First-principles data

| formula | space group | theory | V/N [A^3/atom] | experimental value |
|---|---|---|---|---|
| Cu2GeS2Te | No. 9 | r2SCAN meta-GGA | 20.9 | - |
| Cl14Mn3Rb6 | No. 143 | r²SCAN+U | 33.7 | - |
| B1 NY | - | HSE06 hybrid DFT | 14.6 | volume = 14.50 Å³/atom (diffraction) |
| sphene (CaO5SiTi) | No. 15 | PBE0 | 11.5 | volume = 11.49 Å³/atom (diffraction) |